Computed values

Within scalar-relativistic CCSD(T), the isolated neutral Co–Pt diatomic system (lowest electronic state found, relative to the separate atoms) (remark: not checked against measurements; lacks spin-orbit coupling, which matters here; less sure, as one determinant describes the pair poorly) is found to have an interaction potential at an internuclear distance of 1.5 Å of 11.78 eV, an interaction potential at an internuclear distance of 1.6 Å of 6.028 eV, an interaction potential at an internuclear distance of 1.8 Å of 0.303 eV and an interaction potential at an internuclear distance of 2 Å of -1.953 eV.
β-zirconium monosilicide (space group Cmcm) was studied in DFT (r2SCAN), where its unit-cell edge length a equals 3.7687 angstrom, its unit cell dimension b equals 9.945 angstrom and its c-axis length equals 3.7603 angstrom. In the lab, ZrSi (Cmcm) shows a = 3.764, b = 9.917, c = 3.748 Å (diffraction, on the paper's own axes).
the gas-phase dissociation SiEtCl⁻ → SiCl⁻ + C2H5 was studied in ωB97M-V//ωB97X-D3(BJ) (remark: not checked against measurements), where its fragmentation energy at 0 K equals 2.68 eV.
the gas-phase reaction Ti(SiMe3)Cl3 → TiCl3 + SiMe3 was studied in ωB97M-V//PBE0-D3(BJ) (remark: not checked against measurements), where its bond dissociation enthalpy, ΔH_298 equals 181.0 kJ/mol, its reaction free energy at 298 K and 1 bar equals 128 kJ/mol, its reaction free energy at 500 K and 1 bar equals 90 kJ/mol and its reaction free energy at 700 K and 1 bar equals 52 kJ/mol.
Within rev-vdW-DF2//r2SCAN+rVV10, the reaction MoCp2H2 → MoH2(C5H5)* + C5H5* (MoCp2H2 = bis(cyclopentadienyl)dihydridomolybdenum) on bare C54-TiSi2(001) slab (1.57 nm² cell) (remark: not checked against measurements; other bonds change too; the slab has a lower form) is found to have an energy of the adsorbed products relative to the separated reactants of -3.60 eV.
Within r2SCAN+rVV10, the reaction Mo(cht)(CO)3 → Mo(cht)(CO)2* + CO* (Mo(cht)(CO)3 = tricarbonyl(cycloheptatriene)molybdenum) on clean Cu(111) (0.88 nm² cell) is found to have a Bader partial charge on the reacting Mo atom in the transition-state structure of 1.23 e and a Bader partial charge on the reacting C atom in the transition-state structure of 0.82 e.
Within DFT-PBEsol, nickel digermanide (space group Cmce) (r2SCAN structure, axes c < b < a) is found to have a G/A (ballistic) across (111) of 0.680 ×10¹⁵ S/m².
Vanadium incorporated on the Si sublattice in beta-silicon nitride (space group P63/m) (net spin 1 μB at charge 0 and 2 μB at charge -1) was studied in DFT (r2SCAN) (remark: such energies were too low in their lab check), where its vertical transition energy for radiative electron capture, initial charge state 0 equals 1.88 eV, its vertical electron photoionization energy of the defect in charge state -1 equals 3.34 eV, its Eem for hole capture at q = -1 (vertical, if radiative) equals 1.65 eV and its vertical valence-band-to-defect transition energy, initial charge 0 equals 3.10 eV.